Cd2ZnHgSSe3 (space group Pm) by WC → calculated largest gap near E$_{F}$ 0.455 eV, calculated energy gap between occupied and unoccupied states 0.455 eV
Zn$_{2}$SnSiO$_{6}$ (space group P2$_{1}$/c, #14), substitutional aluminum impurity at the silicon site, substitution level 1/4 by PBEsol → calculated largest gap near E$_{F}$ 2.224 eV, calculated energy gap between occupied and unoccupied states 0.000 eV
Mo$_{2}$SBr$_{2}$ (space group Cmcm, #63), neutral vacancy on the sulfur sublattice (4-fold site), calculated in a cell of 30 atoms by rVV10 → calculated largest gap near E$_{F}$ 1.119 eV, calculated energy gap between occupied and unoccupied states 1.119 eV [experiment: Mo2SBr2 (Cmcm): band gap = 1.64 eV (single crystal, direct, freshly cleaved bulk crystal surface, p-type, scanning tunneling spectroscopy)]
rutile GeO2 (space group P42/mnm) by HSE06@PBE → calculated largest gap near E$_{F}$ 3.428 eV, calculated energy gap between occupied and unoccupied states 3.428 eV [experiment: band gap = 4.68 eV (rutile, 10 K, optical absorption)]
Li$_{5}$GaN$_{2}$Te (space group P4/mmm, #123) by PBE → calculated largest gap near E$_{F}$ 0.507 eV, calculated energy gap between occupied and unoccupied states 0.507 eV
silver antimonate (AgSbO$_{3}$) (space group Fd-3m, #227), substitutional manganese impurity at the silver site, substitution level 1/8 by HSE06 (remark: doubtful: the moment doesn't fit the electron count, so bands are partly filled on this k-mesh) → calculated largest gap near E$_{F}$ 1.357 eV, calculated energy gap between occupied and unoccupied states 0.000 eV, net magnetic moment of the simulation cell (spin only) 5.484 Bohr magnetons, largest on-site spin moment 4.645 Bohr magnetons [experiment: undoped AgSbO3 (Fd-3m): band gap = 2.3 eV (powder, spectroscopic ellipsometry)]
Sn4Ge2SeTe5 (space group P3m1), Ag substituting for Sn (site 1 of 4), 1 in 12 by rev-vdW-DF2 → calculated largest gap near E$_{F}$ 0.470 eV, calculated energy gap between occupied and unoccupied states 0.000 eV
AlBN$_{2}$ (space group R3m, #160) by PBE0 → calculated largest gap near E$_{F}$ 5.186 eV, calculated energy gap between occupied and unoccupied states 5.186 eV